formula & space group & case & method & remark & result & lab value \\
\hline
Ca8La8Fe8Sn7SbO48 & P1, triclinic & - & r2SCAN+U & - & cell volume per atom 12 Å³/atom & - \\
Ga4GeSb2Te & I-42m, tetragonal & - & HSE06+D3 & - & cell volume per atom 27 Å³/atom & - \\
RuAuBe2 & P4/mmm & - & r2SCAN meta-GGA & - & magnetic moment per atom 0.0 μB/atom & - \\
AgMgCdInTe4 & I-4, tetragonal & - & r2SCAN+rVV10 & - & formation energy from the elements -0.5 eV per atom & - \\
ordered Hg0.75Zn0.25Te & P-43m, cubic & - & HSE06+D3 & - & magnetic moment per atom 0.0 μB/atom & - \\
(10-1) Cu5Au4Al surface & P-1, triclinic & - & r2SCAN meta-GGA & - & vacuum work function 4.8 eV & - \\
Nb4VS8 & P6_3/mmc, hexagonal & - & r2SCAN meta-GGA & - & cell volume per atom 18 Å³/atom & - \\
hexagonal β-CuSCN & - & B on the C site & r2SCAN, against HSE06's band edges & - & ionisation energy of the defect's deepest level with respect to the closer band edge 0.85 eV; acceptor transition level relative to the valence band maximum 0.85 eV & - \\
RbTl3(IO3)6 & P-1, triclinic & - & HSE06 hybrid DFT & - & calculated band gap 3.2 eV & - \\
rhombohedral GeSe & - & - & r2SCAN+rVV10 & - & cell volume per atom 23 Å³/atom & GeSe (Pnma): volume = 22.91 Å³/atom (diffraction) \\
A15 Nb3Al & - & - & r2SCAN+rVV10 & - & bulk modulus 171 GPa & bulk modulus = 177 GPa (powder) \\
(123) Mg3Zn11 surface & Immm, orthorhombic & - & r2SCAN meta-GGA & on (123), C next to Mg and Zn, H to Zn & energy of dissociatively adsorbed CH4 with adjacent fragments, using the r²SCAN functional 0.76 eV & - \\
(010) Fe3CrV4O16 surface & C2, monoclinic & - & r2SCAN+U & - & γ_surf 0.7 J/m2 & - \\
Pd5GaAs & P4/mmm, tetragonal & - & r2SCAN meta-GGA & - & magnetic moment per atom 0.0 μB/atom & - \\
(001) HfNi2Si3 surface & I4/mmm, tetragonal & no spin & r2SCAN meta-GGA & - & vacuum work function 5.4 eV & - \\
AgHgF4 & I4/mcm & - & r2SCAN meta-GGA & - & cell volume per atom 14 Å³/atom & - \\